First-principles data

According to r2SCAN+U+rVV10, RbSn2VBr8 [P-1] has a cell volume per atom of 32.4 A^3/atom.
According to r²SCAN, Ca2MgTaO6 [P21/c] has a cell volume per atom of 12.0 A^3/atom.
According to r2SCAN+U+rVV10, Zn2MnI6 [C2/m] has a cell volume per atom of 35.6 A^3/atom.
At the r2SCAN+rVV10 level, Cs4La3PuTe8 [R-3m] shows a cell volume per atom of 42.4 A^3/atom.
According to r2SCAN+U+rVV10, Cs2SrMnCl6 [Fm-3m] has a cell volume per atom of 30.4 A^3/atom.
At the r²SCAN level, La2Ir4ZnGe3 [P-4m2] shows a cell volume per atom of 18.6 A^3/atom.
At the r2SCAN+U level, SrCuNiF6 [C2] shows a cell volume per atom of 14.0 A^3/atom.
At the r²SCAN level, Ti4Pd [I4/mmm] shows a cell volume per atom of 16.5 A^3/atom.
According to r2SCAN+rVV10, Mg5GeBr12 [C2/m] has a cell volume per atom of 27.0 A^3/atom.
At the r²SCAN level, ScZr14Nb [Amm2] shows a cell volume per atom of 23.1 A^3/atom.
At the r²SCAN level, mullite-type Bi2Ga2Al2O9 shows a cell volume per atom of 12.4 A^3/atom.
According to r²SCAN, YScPd2 [P4/mmm] has a cell volume per atom of 19.7 A^3/atom.
In the lab, LaZn3As3 (Pnma) shows a volume of 21.41 Å³/atom (296 K, diffraction). At the r²SCAN level, LaZn3As3 [Pnma] shows a cell volume per atom of 21.4 A^3/atom.
According to r2SCAN+rVV10, Na2CaOsCl8 [P2/m] has a cell volume per atom of 24.9 A^3/atom.
At the r2SCAN+rVV10 level, RuHBrCl6 [C2] shows a cell volume per atom of 25.4 A^3/atom.
According to r²SCAN, Y3Cu2Au [P4/mmm] has a cell volume per atom of 21.6 A^3/atom.
In the lab, TbRhGe (Pnma) shows a volume of 18.94 Å³/atom (diffraction). At the r²SCAN level, TbRhGe [Pnma] shows a cell volume per atom of 18.8 A^3/atom.
According to r²SCAN, Bi7Ir3O18 [Cm] has a cell volume per atom of 13.9 A^3/atom.
According to r²SCAN, Sr2AgZn4Ga3 [P-4m2] has a cell volume per atom of 20.5 A^3/atom.
At the r²SCAN level, La2MnFeSi4 [Amm2] shows a cell volume per atom of 19.1 A^3/atom.
At the r²SCAN level, NiRhPt2 [P4/mmm] shows a cell volume per atom of 13.9 A^3/atom.
According to r²SCAN, In3NpF7 [Cm] has a cell volume per atom of 20.8 A^3/atom.
According to r²SCAN, Na2PtIr2Se6 [C2/m] has a cell volume per atom of 22.5 A^3/atom.
At the r²SCAN level, ScPaGe2O8 [I-4m2] shows a cell volume per atom of 12.5 A^3/atom.
At the r²SCAN level, YCuZnGe2 [I-4m2] shows a cell volume per atom of 17.5 A^3/atom.
According to r²SCAN, LaMg3Ag2 [P6/mmm] has a cell volume per atom of 23.3 A^3/atom.
At the r²SCAN level, NaPd3Si2 [Imm2] shows a cell volume per atom of 16.3 A^3/atom.
At the r²SCAN level, MoCrGaC [P-6m2] shows a cell volume per atom of 12.5 A^3/atom.
According to r²SCAN, Ce2Ir4GeSi3 [P-4m2] has a cell volume per atom of 17.3 A^3/atom.
At the r²SCAN level, LaRhAu [P21/c] shows a cell volume per atom of 22.0 A^3/atom.
According to r²SCAN, Tl2TiBr2F4 [I4/mmm] has a cell volume per atom of 22.3 A^3/atom.
According to r²SCAN, Ag4Zn5 [I4/mmm] has a cell volume per atom of 15.4 A^3/atom.